First-principles data

crystal	space group	functional	remark	highest zone-center phonon frequency [cm⁻¹]	experiment
orthorhombic YCuS$_{2}$	Pnma, orthorhombic	PBEsol	without LO-TO splitting	374	-
PtCuAl6	P4/mmm	PBEsol	without LO-TO splitting	349	-
tetragonal zinc tungstate	I4$_{1}$/a, tetragonal	PET-OMat-S (machine-learned potential)	without LO-TO splitting	829	ZnWO4 (P2/c): highest zone-centre phonon 906.9 cm⁻¹ (Raman scattering)
tetragonal Sn$_{2}$Cu$_{2}$Zr	I4/mmm, tetragonal	PBEsol	without LO-TO splitting	224	-